* huntite-type DyAl3B4O12: PBEsol lattice constant a 9.312 Å, lattice constant c 7.210 Å; vs lab value: a = 9.294, c = 7.235 Å (single crystal, 100 K, single-crystal X-ray diffraction)
* Zr6FeSi2 (zirconium iron silicide) (space group P31m, no. 157): r2SCAN lattice constant a 7.543 Å, lattice constant c 3.503 Å